{"compound": "PdCu2In", "space_group": "P4/mmm", "method": "SCAN", "volume [Å3/atom]": 14.4}
{"compound": "ZrAgZnIn", "space_group": "#99", "method": "r2SCAN", "remark": "without LO-TO splitting", "highest phonon wavenumber at q = 0 (without LO–TO splitting) [cm-1]": 186}
{"compound": "Sc2Cu2GeSn", "space_group": "P3m1", "method": "LDA", "formation energy per atom [eV/atom]": -0.67}
{"compound": "NaAsS2", "space_group": "#9", "method": "PET-OMat-S (machine-learned potential)", "volume [Å3/atom]": 24.9, "measured": "NaAsS2 (P21/c): volume = 23.00 Å³/atom (diffraction)"}